DFT results

r2SCAN+rVV10 predicts that LiMgCd2ZnAlS6 [P1, triclinic] has a cell volume per atom of 22 Å3/atom.

r2SCAN+rVV10 predicts that LiAuF6 [R-3, rhombohedral] has a cell volume per atom of 12 Å3/atom.

r2SCAN+rVV10 gives BaSnSeS [P2_1/c, monoclinic] a cell volume per atom of 30 Å3/atom.

DFT-PBEsol gives LiCaCuAl [F-43m, cubic] a cell volume per atom of 18 Å3/atom.

DFT-r2SCAN predicts that NiPt2Hg2 [I4/mmm, tetragonal] has a cell volume per atom of 17 Å3/atom.

DFT-r2SCAN gives VFePt2 [P4/mmm, tetragonal] a cell volume per atom of 14 Å3/atom.

DFT-r2SCAN gives ThMo6Se8 [R-3, rhombohedral] a cell volume per atom of 21 Å3/atom.

DFT-r2SCAN predicts that ZnAlPSe [Pmn2_1, orthorhombic] has a cell volume per atom of 22 Å3/atom.

HSEsol predicts that Lu17Al15O48 [P-1, triclinic] has a cell volume per atom of 10 Å3/atom.

DFT-r2SCAN gives Be12CON6 [R-3, rhombohedral] a cell volume per atom of 7 Å3/atom.

DFT-r2SCAN predicts that LaCuPd2S4 [P42/mmc] has a cell volume per atom of 19 Å3/atom.

DFT-r2SCAN gives Rb8AuMo8Sb7O48 [C2] a cell volume per atom of 15 Å3/atom.

DFT-r2SCAN gives YTcN2 [Pnma, orthorhombic] a cell volume per atom of 12 Å3/atom.

r2SCAN+rVV10 predicts that Gd4Si3 [I-43d, cubic] has a cell volume per atom of 25 Å3/atom.

r2SCAN+rVV10 gives Bi16Te23 [P-3m1, trigonal] a cell volume per atom of 35 Å3/atom.

DFT-r2SCAN gives ThCu4Al8 [I4/mmm, tetragonal] a cell volume per atom of 15 Å3/atom.

r2SCAN+rVV10 gives LiZn8InSe7S3 [P2/m, monoclinic] a cell volume per atom of 22 Å3/atom.

DFT-r2SCAN gives RuIr2Ge7 [I4/mmm, tetragonal] a cell volume per atom of 16 Å3/atom.

DFT-HSE06 gives Ca11Pd2Ge17O48 [P1] a cell volume per atom of 12 Å3/atom.

DFT-r2SCAN predicts that Na2LiNbO4 [P2/c] has a cell volume per atom of 11 Å3/atom.

r2SCAN+rVV10 gives Ru2SnP2 [I4/mmm, tetragonal] a cell volume per atom of 16 Å3/atom.

r2SCAN+rVV10 gives La2In3Bi3 [Pmmm, orthorhombic] a cell volume per atom of 29 Å3/atom.

DFT-r2SCAN gives Tm2O2Te [I4/mmm, tetragonal] a cell volume per atom of 18 Å3/atom.

DFT-r2SCAN predicts that NiTi2Te4 [P2/c, monoclinic] has a cell volume per atom of 23 Å3/atom.

DFT-r2SCAN predicts that Ni2MnIn [Fm-3m, cubic] has a cell volume per atom of 14 Å3/atom. As measured, it has a volume of 13.96 Å³/atom (diffraction).

DFT-r2SCAN gives Rb2Zr2Nb5O10 [I4/mmm, tetragonal] a cell volume per atom of 15 Å3/atom.

DFT-r2SCAN predicts that Ta3GaGe4As [C2, monoclinic] has a cell volume per atom of 16 Å3/atom.

DFT-r2SCAN gives CdAl2GeAs4 [P-42m, tetragonal] a cell volume per atom of 24 Å3/atom.

r2SCAN+rVV10 predicts that TlSe-type TlInS2 has a cell volume per atom of 25 Å3/atom. Experiment gives TlInS2 (P63/mmc) a volume of 23.63 Å³/atom (diffraction).

DFT-r2SCAN predicts that MgAl2Si10O24 [P1, triclinic] has a cell volume per atom of 18 Å3/atom.

DFT-r2SCAN predicts that PdTiF6 [R-3, rhombohedral] has a cell volume per atom of 14 Å3/atom.

r2SCAN+U+rVV10 predicts that alpha-NiMoO4 has a cell volume per atom of 12 Å3/atom.